Simulation summary

When B5AlP5As (P3m1) (-1.5% uniaxial strain along [11-20]) is calculated with PET-OMat-S (machine-learned potential), the average volume per atom is 13.2 Å³ per atom.
We ran HSE on YbFCl (#129) (remark: doubtful: two programs disagree under PBEsol) and found that its average volume per atom is 16.2 Å³ per atom.
When Ta3Si5C8 (P3m1) is calculated with SevenNet-l3i5 (machine-learned potential), the average volume per atom is 11.9 Å³ per atom.
We ran rMS-RPBEl on tungsten (#139) and found that its average volume per atom is 16.2 Å³ per atom. As measured, W (Im-3m) has a volume of 15.85 Å³/atom (diffraction).
When Ta3W2CN4 (P3m1) is calculated with r²SCAN+SOC, the average volume per atom is 10.6 Å³ per atom.
When intermetallic Nb2Mo2AgCu3 (#99) (biaxially strained by +1.6% in the (001) plane) is calculated with r²SCAN, the average volume per atom is 15.5 Å³ per atom.
When the niobium manganese carbide NbMnC (#189) is calculated with TM, the average volume per atom is 10.4 Å³ per atom.
When intermetallic MoPt3 (#166) is calculated with MACE-MPA-0 (machine-learned potential), the average volume per atom is 15.6 Å³ per atom.
When NbW3Se7Te (#156) (under uniaxial strain of +1.5% in the [1-100] direction) is calculated with r²SCAN+D3(BJ), the average volume per atom is 21.6 Å³ per atom.
We ran MACE-MPA-0 (machine-learned potential) on Cu2CdSiO4 (#40) and found that its average volume per atom is 12.6 Å³ per atom.
When intermetallic Ba2Li6In (#164) (under uniaxial strain of +1.5% in the [0001] direction) is calculated with r²SCAN+D3(BJ)-ATM, the average volume per atom is 28.7 Å³ per atom.
When intermetallic MnFe2PdNi2 (#47) is calculated with GGA-PBEsol (remark: not the ground state), the average volume per atom is 11.7 Å³ per atom.
When the gold zinc germanide Au5Zn4Ge (#123) (under 8 GPa pressure) is calculated with r²SCAN, the average volume per atom is 15.3 Å³ per atom.
We ran GGA-PBEsol on intermetallic Ti5WZn2 (#139) and found that its average volume per atom is 15.5 Å³ per atom.
We ran GGA-PBEsol on intermetallic Ta12IrRh3 (#202) and found that its average volume per atom is 16.7 Å³ per atom.
We ran r²SCAN+D3(BJ) on In3Ga3Sb5As (#6) and found that its average volume per atom is 31.9 Å³ per atom.
We ran TM on the vanadium molybdenum germanide VMo5Ge2 (#115) and found that its average volume per atom is 14.7 Å³ per atom.
When the magnesium copper oxide Mg4CuO5 (#87) is calculated with MACE-MPA-0 (machine-learned potential), the average volume per atom is 9.6 Å³ per atom.
We ran GGA-PBEsol on intermetallic MgTaPdAu (#99) and found that its average volume per atom is 16.3 Å³ per atom.
When the molybdenum titanium selenide Mo2TiSe6 (#12) is calculated with rev-vdW-DF2, the average volume per atom is 21.1 Å³ per atom.
We ran N12 on the potassium thallium iodide KTlI2 (#166) and found that its average volume per atom is 44.6 Å³ per atom.
When the scandium sulfide Sc3S (#63) (under uniaxial strain of +3% in the [010] direction) is calculated with r²SCAN, the average volume per atom is 20.4 Å³ per atom.
We ran PET-OMat-S+D3(BJ) (machine-learned potential) on C12H4Cl4S4 (#14) and found that its average volume per atom is 14.5 Å³ per atom. As measured, it has a volume of 14.94 Å³/atom (123 K, diffraction).
When the calcium aluminum sulfide Ca2Al2S5 (#164) is calculated with r²SCAN+D3(BJ), the average volume per atom is 22.2 Å³ per atom.